Calculated properties

At the DFT (PBE) level, PdNiGeSi [Pmn2_1, No. 31] ((001)-plane biaxial strain: +1.5%) shows a unit-cell edge length a of 3.528 Å, a b-axis lattice constant of 5.619 Å, a length of lattice vector c of 5.926 Å, a theoretical density of 7.515 g/cm^3, a mean nearest-neighbour distance of 2.399 Å and a minimum first-shell distance around Pd of 2.357 Å.

At the DFT (PBEsol) level, TiV2NbO8 [Cmm2] (-2% uniaxial strain along [001]) shows a unit-cell edge length a of 6.538 Å, a b-axis lattice constant of 6.599 Å, a length of lattice vector c of 5.731 Å, a theoretical density of 4.978 g/cm^3, a mean nearest-neighbour distance of 1.913 Å and a minimum first-shell distance around Ti of 1.930 Å.

At the DFT (PBE) level, Ba4HfZrTi2O12 [Amm2, No. 38] ((100)-plane biaxial strain: -2%) shows a unit-cell edge length a of 8.270 Å, a b-axis lattice constant of 8.099 Å, a length of lattice vector c of 8.248 Å, a theoretical density of 6.653 g/cm^3, a mean nearest-neighbour distance of 2.140 Å and a minimum first-shell distance around Zr of 2.028 Å.

According to rev-vdW-DF2, tetragonal PbTiO3 [P4mm, No. 99] has a unit-cell edge length a of 3.901 Å, a theoretical density of 7.859 g/cm^3 and a mean nearest-neighbour distance of 2.013 Å. In experiments on it, a = 3.904, c = 4.15 Å (tetragonal perovskite, 298 K) and the density is 7.78 g/cm³ (ceramic).

According to DFT (LDA), a 2D slab of MoS2 has a unit-cell edge length a of 3.123 Å, a mean nearest-neighbour distance of 2.381 Å and a distance between the outermost atomic planes of 3.111 Å.

At the PBE+D3(BJ) level, Ta2WReS8 [Pmm2, No. 25] ((010)-plane biaxial strain: +2%) shows a unit-cell edge length a of 3.270 Å, a b-axis lattice constant of 11.95 Å, a length of lattice vector c of 5.671 Å, a theoretical density of 7.405 g/cm^3, a mean nearest-neighbour distance of 2.424 Å and a minimum first-shell distance around Ta of 2.452 Å.

According to DFT (PBEsol), Ta2O5 [Pmm2, No. 25] (-1.5% [010] uniaxial strain) has a unit-cell edge length a of 3.834 Å, a b-axis lattice constant of 7.200 Å, a length of lattice vector c of 6.228 Å, a theoretical density of 8.535 g/cm^3, a mean nearest-neighbour distance of 1.933 Å and a minimum first-shell distance around O of 1.926 Å. Experiment gives unstrained Ta2O5 (phase not stated) a density of 8.2 g/cm³ (given as specific gravity).

At the DFT (PBE) level, CdSnSiGeO7 [P1, No. 1] ((001)-plane biaxial strain: -1%) shows a unit-cell edge length a of 4.763 Å, a b-axis lattice constant of 5.492 Å, a length of lattice vector c of 5.658 Å, a theoretical density of 5.226 g/cm^3, a mean nearest-neighbour distance of 1.769 Å and a minimum first-shell distance around O of 1.620 Å.

At the DFT (PBEsol) level, MnFe3Co4 [Cm, No. 8] ((001)-plane biaxial strain: +2.4%) shows a unit-cell edge length a of 4.964 Å, a b-axis lattice constant of 8.083 Å, a length of lattice vector c of 4.806 Å, a theoretical density of 8.445 g/cm^3, a mean nearest-neighbour distance of 2.396 Å and a minimum first-shell distance around Fe of 2.399 Å.

According to DFT (LDA), Cd2SnSe2Te [I4/mmm, No. 139] has a unit-cell edge length a of 4.154 Å, a length of lattice vector c of 17.13 Å, a theoretical density of 7.067 g/cm^3 and a mean nearest-neighbour distance of 2.777 Å.

According to DFT (PBE), InCuO [Aem2, No. 39] has a unit-cell edge length a of 10.57 Å, a b-axis lattice constant of 6.491 Å, a length of lattice vector c of 6.227 Å, a theoretical density of 6.043 g/cm^3, a mean nearest-neighbour distance of 2.019 Å and a minimum first-shell distance around In of 2.153 Å.

At the DFT (PBEsol) level, InAl2Sb3 [P3m1, No. 156] (at a pressure of 1.5 GPa) shows a unit-cell edge length a of 4.402 Å, a length of lattice vector c of 10.78 Å, a theoretical density of 4.901 g/cm^3, a mean nearest-neighbour distance of 2.666 Å, a minimum first-shell distance around In of 2.747 Å and a maximum first-shell bond length around indium of 2.788 Å.

At the DFT (PBE) level, zinc-blende AgCl shows a unit-cell edge length a of 6.052 Å, a theoretical density of 4.295 g/cm^3, a mean nearest-neighbour distance of 2.621 Å, a minimum first-shell distance around Ag of 2.621 Å and a maximum first-shell bond length around silver of 2.621 Å. In the lab, AgCl (cerargyrite, Fm-3m) shows a density of 5.56 g/cm³ (given as specific gravity).

At the DFT (LDA) level, Mg3Cd4HgSe8 [Pm] (+2% biaxial strain in the (010) plane) shows a unit-cell edge length a of 7.431 Å, a b-axis lattice constant of 4.139 Å, a length of lattice vector c of 14.02 Å, a theoretical density of 5.219 g/cm^3, a mean nearest-neighbour distance of 2.582 Å and a minimum first-shell distance around Se of 2.557 Å.

According to DFT (PBE), RhNi2Al3 [P-3m1, No. 164] has a unit-cell edge length a of 4.150 Å, a length of lattice vector c of 5.102 Å, a theoretical density of 6.572 g/cm^3 and a mean nearest-neighbour distance of 2.530 Å.

According to DFT (PBE), TiAl2 [Cmmm] (-2% uniaxial strain along [010]) has a unit-cell edge length a of 3.948 Å, a b-axis lattice constant of 11.90 Å, a length of lattice vector c of 4.029 Å, a theoretical density of 3.571 g/cm^3, a mean nearest-neighbour distance of 2.715 Å and a minimum first-shell distance around Al of 2.701 Å. As measured, TiAl2 (Cmmm) has a = 3.959, b = 12.094 Å (diffraction, on the paper's own axes). As measured, unstrained TiAl2 (I41/amd) has a density of 3.512 g/cm³ (X-ray density).